Simulation summary

tetragonal Al2NiIr2MnTi2 (space group P-4m2, tetragonal), substitutional Pt impurity at the Ni site, on 1 of 4 sublattice sites; r2SCAN+SOC; near-Fermi-level density of states (DOS, window half-width ≈ 0.4 eV) 0.365 states/eV per atom
hexagonal ZnTi6As2 (10-10) surface (space group P-62m, hexagonal), film thickness 5.9 Å; r2SCAN; near-Fermi-level density of states (DOS, window half-width ≈ 0.2 eV) 1.849 states/eV per atom
rhombohedral MoWTi2C4 (space group R3m, rhombohedral); PBEsol; near-Fermi-level density of states (DOS, window half-width ≈ 0.2 eV) 0.350 states/eV per atom; Voigt–Reuss–Hill shear modulus 195.3 GPa; modulus of elasticity (Hill average) 486.6 GPa; c11 591.8 GPa; c12 159.1 GPa; c13 207.9 GPa
tetragonal Zn4PdPt5 (space group P4/mmm, tetragonal); PET-OMat-S (machine-learned potential); lowest Γ-point phonon frequency excluding acoustic modes (imaginary reported as negative) 38.32 1/cm
monoclinic CuGeSiP3 (010) surface (space group Cm, monoclinic), film thickness 7.5 Å; HSE06; ionization potential (IP) 5.6 eV
hexagonal Sn3Sc (space group P6_3/mmc, hexagonal); MVS; near-Fermi-level density of states (DOS, window half-width ≈ 0.4 eV) 0.562 states/eV per atom
orthorhombic AlRu4Ti3 (space group Pmmm, orthorhombic); HSE12s; near-Fermi-level density of states (DOS, window half-width ≈ 0.4 eV) 0.300 states/eV per atom
orthorhombic Ti2HfN2 (010) surface (space group Immm, orthorhombic), film thickness 8.2 Å; HSE06 (remark: doubtful: it includes the strain energy of another functional's geometry); surface formation energy 1.9 J/m^2
trigonal In2AuNi (space group P-3m1, trigonal); PET-OMat-S (machine-learned potential); lowest Γ-point phonon frequency excluding acoustic modes (imaginary reported as negative) 91.54 1/cm
monoclinic CsH6AsC2Se2 (space group C2/c, monoclinic), substitutional Ge impurity at the As site, on 1 of 4 sublattice sites; optB88-vdW; net spin magnetic moment per cell 1 μB; largest local spin magnetic moment μ_spin 0.447 μB
tetragonal CuAg3 (100) surface (space group P4/nmm, tetragonal), film thickness 7.1 Å; LDA; work function φ 4.4 eV
monoclinic TiCrAgS4 (space group P2/m, monoclinic); r2SCAN; a-axis length 5.980 Å; unit-cell edge length b 3.487 Å; c-axis lattice parameter 12.71 Å
CrSb3S8 (space group R-3m), sheet, 2 layers; rVV10; net magnetic moment μ 0.1 μB per atom
rhombohedral palladium monotelluride (space group R-3m, rhombohedral), substitutional Se impurity at the Te site, on 1 of 14 sublattice sites; r2SCAN+rVV10; near-Fermi-level density of states (DOS, window half-width ≈ 0.4 eV) 0.491 states/eV per atom
trigonal lithium hexafluorotitanate (space group P-31m, trigonal), neutral Li vacancy, 27 atoms/cell; M05-2X; calculated largest energy gap near the Fermi level 7.670 eV; calculated highest occupied to lowest unoccupied eigenvalue gap 0.000 eV; net spin magnetic moment per cell 1 μB; largest local spin magnetic moment μ_spin 0.175 μB
trigonal Al3InAs3Sb (space group P3m1, trigonal); N12-SX; calculated direct band gap 1.186 eV
wurtzite CdS (space group P63mc), Ti substituting for Cd, 12.5% Ti; WC; net spin magnetic moment per cell 1.905 μB; largest local spin magnetic moment μ_spin 1.556 μB
tetragonal SrBaPo2 (space group P4/mmm, tetragonal); MS2; mixing enthalpy with respect to Fm-3m BaPo and Fm-3m SrPo 17.72 meV per atom
Pb7S2Se2Te3 (space group P-1), neutral Pb vacancy (next to 2 Se and 4 Te), 28-atom cell; HSE06; calculated largest energy gap near the Fermi level 1.114 eV; calculated highest occupied to lowest unoccupied eigenvalue gap 0.000 eV
trigonal Ir3Si2 (11-20) surface (space group P-3m1, trigonal), film thickness 7.9 Å; optB86b-vdW; work function φ 5.3 eV
cubic Ru2GeSi (110) surface (space group Fm-3m, cubic), film thickness 6.3 Å; r2SCAN; calculated energy gap 0.0 eV [measured: bulk RuSi0.5Ge0.5 (alloy, P213): band gap = 0.2 eV (electrical transport)]
monoclinic plumbic oxide (100) surface (space group C2/m, monoclinic), film thickness 7.8 Å; r2SCAN+rVV10; calculated energy gap 0.7 eV [measured: bulk PbO2 (β, P42/mnm): optical gap = 1.7 eV]
TaMoRuCo4Rh (space group Amm2); r2SCAN; volume 12 Å^3/atom
tetragonal Mn3MoTi2 (110) surface (space group P4/mmm, tetragonal), film thickness 4.2 Å; r2SCAN (remark: doubtful); near-Fermi-level density of states (DOS, window half-width ≈ 0.2 eV) 1.150 states/eV per atom; spin polarization near the Fermi level -11.93 %; largest local spin magnetic moment μ_spin 3.269 μB